Calculated properties

Q: What does PET-MAD-S 1.6 (machine-learned potential) give for rhombohedral Zn2Cd2SeTe3 (R3m, #160) (remark: without LO-TO splitting)?
A: The highest-frequency Γ mode without LO–TO splitting is 214 1/cm.

Task: estimate the SevenNet-l3i5 (machine-learned potential) result for cubic HfSiO4 (F-43m, #216) (-1% (001) biaxial strain) (remark: without LO-TO splitting).
Answer: highest-frequency Γ mode without LO–TO splitting 1060 1/cm
Experimentally, unstrained HfSiO4 (I41/amd) has a highest zone-centre phonon of 1022 cm⁻¹ (powder, Raman spectroscopy).

Q: What does DFT-PBE give for monoclinic SnGeSe2 (Cm, #8) (remark: without LO-TO splitting)?
A: The highest-frequency Γ mode without LO–TO splitting is 166 1/cm.

Task: estimate the MACE-MPA-0 (machine-learned potential) result for Ag6Cu6Sn3Sb (Pmm2) (remark: without LO-TO splitting).
Answer: highest-frequency Γ mode without LO–TO splitting 162 1/cm

Task: estimate the PET-MAD-S 1.6 (machine-learned potential) result for trigonal NaLiV2O4 (P-3m1, #164) (remark: without LO-TO splitting).
Answer: highest-frequency Γ mode without LO–TO splitting 747 1/cm

Task: estimate the MACE-MPA-0 (machine-learned potential) result for orthorhombic Be3ZnO4 (Amm2, #38) (+2.25% uniaxial strain parallel to [010]) (remark: without LO-TO splitting).
Answer: highest-frequency Γ mode without LO–TO splitting 866 1/cm

Task: estimate the LAK result for zinc-blende CdO (-1.5% (001) biaxial strain) (remark: doubtful: the differences between the cells may be largely numerical noise or rounding; without LO-TO splitting).
Answer: highest-frequency Γ mode without LO–TO splitting 349 1/cm
When unstrained CdO (rocksalt, Fm-3m) is measured, the highest zone-centre phonon is 262 cm⁻¹ (infrared measurements).

Q: What does DFT-PBE give for RuAsP (Pmn21) (-2.25% uniaxial strain along [001]) (remark: without LO-TO splitting)?
A: The highest-frequency Γ mode without LO–TO splitting is 452 1/cm.

Q: What does PET-OMat-S (machine-learned potential) give for B2 CsBr (remark: without LO-TO splitting)?
A: The highest-frequency Γ mode without LO–TO splitting is 54 1/cm.
Measurements on it find a highest zone-centre phonon of 76.39 cm⁻¹ (measured phonon dispersion).

Task: estimate the DFT-r2SCAN result for zinc-blende HgSe ((111) plane strained biaxially by +2.4%, remaining dimensions unchanged) (remark: without LO-TO splitting).
Answer: highest-frequency Γ mode without LO–TO splitting 104 1/cm
As measured, unstrained HgSe (F-43m) has a highest zone-centre phonon of 133 cm⁻¹ (90 K, Raman scattering).

Q: What does DFT-r2SCAN give for SnSi3O8 (Immm) (remark: without LO-TO splitting)?
A: The highest-frequency Γ mode without LO–TO splitting is 944 1/cm.

Q: What does SevenNet-0 (machine-learned potential) give for InGaScAlS6 (R3) (remark: without LO-TO splitting)?
A: The highest-frequency Γ mode without LO–TO splitting is 340 1/cm.

Task: estimate the DFT-r2SCAN result for orthorhombic Hf3ZrO8 (Cmmm, #65) (remark: without LO-TO splitting).
Answer: highest-frequency Γ mode without LO–TO splitting 711 1/cm

Q: What does EAM (force field) give for hexagonal ZrTi2 (P6/mmm, #191) (+1.5% (0001) biaxial strain) (remark: without LO-TO splitting)?
A: The highest-frequency Γ mode without LO–TO splitting is 254 1/cm.

Task: estimate the r²SCAN+D4 result for KBiO2 (P4mm) (remark: without LO-TO splitting).
Answer: highest-frequency Γ mode without LO–TO splitting 340 1/cm

Task: estimate the SevenNet-l3i5 (machine-learned potential) result for rhombohedral AlIn3O6 (R3, #146) (remark: without LO-TO splitting).
Answer: highest-frequency Γ mode without LO–TO splitting 614 1/cm

Q: What does PET-OMat-S (machine-learned potential) give for trigonal AlNbC2 (P3m1, #156) (remark: without LO-TO splitting)?
A: The highest-frequency Γ mode without LO–TO splitting is 730 1/cm.

Task: estimate the PET-MAD-S 1.6+D3(BJ) (machine-learned potential) result for rhombohedral Zn2PBr (R3m, #160) (+1% (0001) biaxial strain) (remark: without LO-TO splitting).
Answer: highest-frequency Γ mode without LO–TO splitting 374 1/cm

Task: estimate the DFT-PBEsol result for tetragonal Mg2CdZnO4 (P4/mmm, #123) (remark: without LO-TO splitting).
Answer: highest-frequency Γ mode without LO–TO splitting 563 1/cm

Q: What does vdW-DF-cx give for Cd2SSe (P-4m2) (+3% biaxial strain in the (001) plane) (remark: without LO-TO splitting)?
A: The highest-frequency Γ mode without LO–TO splitting is 256 1/cm.

Task: estimate the MACE-MPA-0 (machine-learned potential) result for orthorhombic GaAl2BAs4 (Pmm2, #25) (remark: without LO-TO splitting).
Answer: highest-frequency Γ mode without LO–TO splitting 417 1/cm

Q: What does DFT-PBEsol give for cubic HfNb2 (Fd-3m, #227) (remark: without LO-TO splitting)?
A: The highest-frequency Γ mode without LO–TO splitting is 300 1/cm.

Q: What does DFT-PBEsol give for rhombohedral Na2HCl (R-3m, #166) ((0001) plane strained biaxially by -2.4%, remaining dimensions unchanged) (remark: without LO-TO splitting)?
A: The highest-frequency Γ mode without LO–TO splitting is 695 1/cm.

Q: What does EAM (force field) give for monoclinic FeCo2Ni3 (C2/m, #12) (remark: without LO-TO splitting)?
A: The highest-frequency Γ mode without LO–TO splitting is 314 1/cm.